r²SCAN run on cubic Sc3MoN4 (Pm-3m, no. 221) finished: bulk modulus = 230 GPa
HSE run on Be4Si11H21 (P-1) finished: theoretical band gap = 3.05 eV
HSE06+D3 run on trigonal ThS2 (P-3m1, no. 164) finished: volume = 28.1 Å³/atom; vs experiment: ThS2 (Pnma): volume 22.25 Å³/atom (diffraction)
r²SCAN run on orthorhombic TiV3Ge2Si6 (C222, no. 21) finished: density = 5.32 g/cm³, energy above competing phases = 106 meV/atom, states at Fermi level = 0.42 per eV per atom
linear response in r2SCAN run on tetragonal Zr6N5 (P4/mmm, no. 123) finished: electron-phonon coupling λ = 1.26
r2SCAN+rVV10, for the best-conducting or the mean polarisation run on La4Se4I (I4/m) finished: energy of the lowest plasmon for the best-conducting or the mean polarisation = 1.71 eV
r2SCANh run on rhombohedral AcGaO3 (R-3c, no. 167) finished: static permittivity = 28.3
r²SCAN run on Sc8MgRu12Sn3 (I4/mmm) finished: energy of formation = -0.52 eV/atom